Simulation summary

r²SCAN run on Rh2FeGa in Fm-3m, cubic finished: ρ = 10.25 g/cc, formation energy with respect to competing phases = -26 meV per atom, E_coh = 5.14 eV per atom, electronic DOS g(E_F) = 0.98 per eV per atom
r²SCAN run on CsMgAlF6 in Imma, orthorhombic finished: magnetization M = 0.00 μB/atom
r²SCAN run on Li2NiFeO4 in I-4m2, tetragonal finished: formation energy per atom = -1.70 eV per atom
r2SCAN+U run on CrMoCl6 in P-62m, hexagonal finished: atomic volume = 26.8 A^3/atom
r²SCAN run on Ba2NiIrO6 in P63mc, hexagonal finished: magnetization M = 0.00 μB/atom
HSE06+D3 run on HgAu2Se2 in C2/m finished: formation energy per atom = -0.08 eV per atom
r²SCAN run on CrIr3 in P63/mmc finished: site magnetic moment (max.) = 1.93 μB, saturation magnetic polarisation J_s = 0.21 T, magnitude of the spin polarization at the Fermi level = 45 %, energy change from FM to the most stable non-FM ordering = 34 meV per magnetic atom
r²SCAN run on TiNiAs in F-43m finished: ρ = 6.76 g/cc, formation energy with respect to competing phases = 139 meV per atom, E_coh = 4.76 eV per atom, electronic DOS g(E_F) = 0.78 per eV per atom
r2SCAN+U run on FeGeO3 (iron metagermanate) in Cc, monoclinic finished: atomic volume = 9.8 A^3/atom [lab value: FeGeO3 (C2/c): volume = 11.36 Å³/atom (diffraction)]
r2SCAN+rVV10 run on CsLa3O5 in R3m, rhombohedral finished: magnetization M = 0.00 μB/atom
r²SCAN run on LiCo2As2 in I4/mmm finished: site magnetic moment (max.) = 0.66 μB, saturation magnetic polarisation J_s = 0.00 T, magnitude of the spin polarization at the Fermi level = 0.0 %, energy change from FM to the most stable non-FM ordering = -7 meV per magnetic atom
HSE06 run on Li5TiN3 in Imm2, orthorhombic finished: computed minimum direct energy gap = 4.51 eV
r²SCAN run on In3TaS4 in I-43m finished: atomic volume = 27.9 A^3/atom
r²SCAN run on Lu2TaO4(AsO4) in P2/c, monoclinic finished: formation energy per atom = -3.03 eV per atom
r²SCAN run on Li2Fe11Pd3N4 in Pmmm, orthorhombic finished: energy change from FM to the most stable non-FM ordering = 44 meV per magnetic atom
r²SCAN run on Th3Be2Si2C in R-3m, rhombohedral finished: shear modulus of elasticity = 90.2 GPa, E-modulus = 217 GPa